Calculated properties

* tetragonal ordered HfGe₀.₅Si₀.₅O₄ (I4̄): PBEsol lattice constant a 4.779 Å, lattice constant c 10.40 Å, density 8.185 g/cm³, mean distance to the nearest neighbour 1.786 Å, mean distance from Hf to its 4 nearest neighbours 2.118 Å
* monoclinic SnPtS₄ (P2/m): PBE+D3(BJ) lattice constant a 5.301 Å, lattice constant b 3.628 Å, lattice constant c 6.251 Å, density 6.106 g/cm³, mean distance to the nearest neighbour 2.428 Å, β of the conventional cell 90.77 °
* TaSiC₂, (112̄0) thin film, slab thickness of about 10 Å, surface indexed in the ordered cell: PBEsol lattice constant a 5.522 Å, lattice constant b 5.818 Å, mean distance to the nearest neighbour 1.905 Å, height between the outermost atoms 8.164 Å
* orthorhombic Hf₂NiCu (Amm2): PBEsol lattice constant a 4.067 Å, lattice constant b 3.218 Å, lattice constant c 9.813 Å, density 12.39 g/cm³, mean distance to the nearest neighbour 2.611 Å, shortest distance between two atoms 2.549 Å
* rock-salt HfC (Fm3̄m), substitutional titanium on the hafnium site (Ti_Hf), 1 out of 16: PBE lattice constant a 4.631 Å, mean distance from the doped site to its 6 nearest neighbours 2.280 Å, change in volume per atom -1.044 %
* rhombohedral ordered In₀.₅Al₁.₅O₃ (R3), substitutional nitrogen on the oxygen site (N_O) (3-fold site), 16.7% N substitution: PBE lattice constant a 5.030 Å, lattice constant c 13.55 Å, mean distance from the doped site to its 3 nearest neighbours 1.998 Å, change in volume per atom 2.542 %
* rhombohedral ordered In₀.₂Al₀.₈P₀.₆As₀.₄ (R3m): PBE lattice constant a 4.018 Å, lattice constant c 49.27 Å, density 3.365 g/cm³, mean distance to the nearest neighbour 2.426 Å, shortest distance between two atoms 2.367 Å
* MoSnS4 (P-6m2), Sb substituting for Sn, 1 in 4: r2SCAN+D3(BJ) lattice constant a 3.372 Å, lattice constant c 12.25 Å, mean distance from the doped site to its 6 nearest neighbours 2.584 Å, change in volume per atom 0.279 %
* rhombohedral ordered Al₀.₅Ga₁.₅O₃ (R3), substitutional zirconium on the aluminum site (Zr_Al), 1 out of 4: PBEsol lattice constant a 5.019 Å, lattice constant c 13.53 Å, mean distance from the doped site to its 6 nearest neighbours 2.081 Å, change in volume per atom 4.565 %
* orthorhombic WC (Immm), substitutional oxygen on the carbon site (O_C), -1.5% biaxial strain in the (110) plane, 1/16 doping: PBEsol lattice constant a 3.026 Å, lattice constant b 3.155 Å, lattice constant c 4.280 Å, mean distance from the doped site to its 6 nearest neighbours 2.367 Å, change in volume per atom 1.305 %
* rhombohedral ordered AlP₀.₅As₀.₅ (R3m): PBEsol lattice constant a 3.944 Å, lattice constant c 19.33 Å
* orthorhombic GeTiO₄ (Cmmm): PBEsol lattice constant a 6.405 Å, lattice constant b 6.431 Å, lattice constant c 2.893 Å, density 5.142 g/cm³, mean distance to the nearest neighbour 1.913 Å, shortest distance between two atoms 1.898 Å
* MgCd5Se5Te (Cm), Sb substituting for Cd (site 2 of 5), 1 in 15: PBEsol lattice constant a 14.47 Å, lattice constant b 4.378 Å, lattice constant c 12.26 Å, mean distance from the doped site to its 4 nearest neighbours 2.853 Å, change in volume per atom 1.699 %
* trigonal CuI (P3m1), substitutional tellurium on the iodine site (Te_I) (site 3 of 6), 16.7% Te substitution: PBE+D3(BJ) lattice constant a 4.022 Å, lattice constant c 21.16 Å, mean distance from the doped site to its 4 nearest neighbours 2.587 Å, change in volume per atom -1.855 %
* trigonal Pt₂Ga₃ (P3̄m1), substitutional tin on the gallium site (Sn_Ga) (11-fold site), 5.56% Sn substitution: PBEsol lattice constant a 4.261 Å, lattice constant c 5.271 Å, mean distance from the doped site to its 11 nearest neighbours 2.906 Å, change in volume per atom 1.403 %
* CaF2-type PtAl₂: PBEsol lattice constant a 5.905 Å [measured: a = 5.91 Å (diffraction)]
* α-Sr2VO4 (I4/mmm): PBE lattice constant a 3.830 Å, lattice constant c 12.78 Å, density 5.139 g/cm³, mean distance to the nearest neighbour 2.113 Å, shortest distance between two atoms 1.915 Å [measured: a = 3.834, c = 12.57 Å (tetragonal, polycrystal, powder X-ray diffraction)]
* RbTl2Bi (I4/mmm), under -0.8% of biaxial strain in the (001) plane: PBE lattice constant a 5.816 Å, lattice constant c 8.429 Å
* ordered Cd₀.₅Mg₀.₅Cl₂, two-dimensional (2D) nanosheet: PBE lattice constant a 3.769 Å, lattice constant b 6.572 Å, mean distance to the nearest neighbour 2.559 Å, height between the outermost atoms 2.856 Å, mean distance from Mg to its 6 nearest neighbours 2.546 Å
* Sc₂F₃Br₃, substitutional selenium on the bromine site (Se_Br) in a sheet, 1 out of 12: PBE lattice constant a 6.203 Å, height between the outermost atoms 2.835 Å, mean distance from the doped site to its 3 nearest neighbours 2.819 Å, change in area per atom -0.539 %
* Mo4S3Se4Te (P3m1): rev-vdW-DF2 lattice constant a 3.279 Å, lattice constant c 25.80 Å
* CeS (Fm-3m): PBE lattice constant a 5.687 Å, density 6.216 g/cm³, mean distance to the nearest neighbour 2.844 Å, shortest distance between two atoms 2.844 Å [measured: a = 5.778 Å, density = 5.88 g/cm³ (293 K)]
* cubic HfCoSi (F4̄3m): PBE lattice constant a 5.786 Å, density 9.106 g/cm³, mean distance to the nearest neighbour 2.505 Å, shortest distance between two atoms 2.505 Å
* trigonal ordered Ga₀.₃₇₅Al₀.₆₂₅P (P3m1), substitutional silicon on the phosphorus site (Si_P) (next to 2 Al and 2 Ga), 1 out of 16: PBEsol lattice constant a 7.701 Å, lattice constant c 6.380 Å, mean distance from the doped site to its 4 nearest neighbours 2.410 Å, change in volume per atom 0.622 %
* rhombohedral TaWCo₃Cu (R3m): LDA lattice constant a 4.687 Å, lattice constant c 11.23 Å
* SnReS3Se (P3m1), W substituting for Sn, 1 in 4: PBE+D3(BJ) lattice constant a 3.426 Å, lattice constant c 11.80 Å, mean distance from the doped site to its 6 nearest neighbours 2.453 Å, change in volume per atom -1.405 %
* orthorhombic ordered Zr₀.₅Ti₀.₅Si (Pmn2₁), substitutional aluminum on the silicon site (Al_Si) (next to 2 Si, 3 Ti and 4 Zr), 1 out of 16: r2SCAN lattice constant a 3.724 Å, lattice constant b 6.768 Å, lattice constant c 5.189 Å, mean distance from the doped site to its 9 nearest neighbours 2.691 Å, change in volume per atom 0.793 %
* BiSbSe2Te (Cm), P substituting for Se (site 1 of 4), 1 in 12: r2SCAN+D3(BJ) lattice constant a 7.225 Å, lattice constant b 12.47 Å, lattice constant c 10.04 Å, mean distance from the doped site to its 3 nearest neighbours 2.689 Å, change in volume per atom -1.851 %
* monoclinic AgInNI (C2): PBE lattice constant a 7.904 Å, lattice constant b 12.86 Å, lattice constant c 5.534 Å, density 6.010 g/cm³, mean distance to the nearest neighbour 2.347 Å, mean distance from Ag to its 2 nearest neighbours 2.181 Å
* CsRbBr2 (P4/mmm): PBE lattice constant a 4.291 Å, lattice constant c 8.603 Å, density 3.964 g/cm³, mean distance to the nearest neighbour 3.697 Å, mean distance from Cs to its 8 nearest neighbours 3.767 Å
* trigonal Ge₄SiC₃ (P3m1): PBE lattice constant a 3.372 Å, lattice constant c 11.77 Å, density 5.083 g/cm³, mean distance to the nearest neighbour 1.986 Å, shortest distance between two atoms 1.568 Å
* cubic Zr₄CN₃ (Pm3̄m): PBEsol lattice constant a 4.584 Å